Computed values

orthorhombic HgCdOSe in Pca2₁, orthorhombic by r2SCAN+rVV10 -> E_form -0.64 eV atom⁻¹
triclinic Sr₄ZrN₄ in P1̄, triclinic by r2SCAN -> E_form -1.13 eV atom⁻¹
tetragonal Pb₂SnO₄ in P4₂/mbc, tetragonal by HSE06 -> E_form -1.35 eV atom⁻¹
NaCl-type DyP by PBEsol -> E_form -1.66 eV atom⁻¹
orthorhombic Zr₃Ga₅ in Cmcm, orthorhombic by r2SCAN -> E_form -0.67 eV atom⁻¹
monoclinic RbSbSe₂ in C2/c, monoclinic by r2SCANh -> E_form -0.83 eV atom⁻¹
K2NiF4-type Sr₂TiO₄ by r2SCAN -> E_form -3.36 eV atom⁻¹ [experiment: formation enthalpy = -2288 kJ/mol (298 K, Kubaschewski's thermochemical tables)]
rhombohedral Pt₂Te₃ in R3̄m, rhombohedral by rev-vdW-DF2 -> E_form -0.37 eV atom⁻¹
cubic Ti₃Cd₃O in Fd3̄m, cubic by PBEsol -> E_form -0.69 eV atom⁻¹
triclinic Ag₁₆Sn₇TaTe₈S₁₆ in P1, triclinic by r2SCAN+rVV10 -> E_form -0.25 eV atom⁻¹
inverse spinel NiFe₂O₄ in Imma, orthorhombic by HSE06 -> E_form -1.72 eV atom⁻¹ [experiment: NiFe2O4 (trevorite, Fd-3m): formation enthalpy = -1070.5 kJ/mol (298 K)]
monoclinic Ba₂Ti₃Ta₄O₁₈ in P2₁/c, monoclinic by r2SCAN -> E_form -3.30 eV atom⁻¹
tetragonal SrZnAsF in P4/nmm, tetragonal by r2SCAN -> E_form -2.12 eV atom⁻¹
Ti2CuSi4 in Cmcm by PBEsol -> E_form -0.59 eV atom⁻¹
tetragonal In₂GeSe in I4̄2d, tetragonal by HSEsol -> E_form -0.28 eV atom⁻¹
wolframite-type MnWO₄ by r2SCAN -> E_form -2.30 eV atom⁻¹ [experiment: formation enthalpy = -1305 kJ/mol (monoclinic, 298 K)]
monoclinic Ca₄BiBr₅ in C2/m, monoclinic by r2SCAN+rVV10 -> E_form -1.98 eV atom⁻¹
trigonal V₁₈Cr₁₈Ge₁₈C₁₇ in P3̄m1, trigonal, treated as non-magnetic by r2SCAN -> E_form -0.21 eV atom⁻¹
LaIn2Se4 in R-3m by rev-vdW-DF2 -> E_form -0.93 eV atom⁻¹
orthorhombic BiCuSe₂ in Pnma, orthorhombic by r2SCAN+rVV10 -> E_form -0.30 eV atom⁻¹ [experiment: BiCuSe2 (phase not stated): formation enthalpy = -105.9 kJ/mol (298 K, EMF)]
monoclinic CdSn₃Nb₂O₉ in Cm, monoclinic by r2SCAN -> E_form -2.04 eV atom⁻¹
monoclinic FeO in C2/c, monoclinic by r2SCAN+U -> E_form -1.43 eV atom⁻¹ [experiment: FeO (Fm-3m): formation enthalpy = -272 kJ/mol (powder, tabulated thermochemical value)]
monoclinic Be₈Sn₈SbAs₁₂P₃ in C2, monoclinic by r2SCANh -> E_form -0.25 eV atom⁻¹
triclinic Hg₇Cd₈ReTe₈S₈ in P1, triclinic by r2SCAN+rVV10 -> E_form -0.30 eV atom⁻¹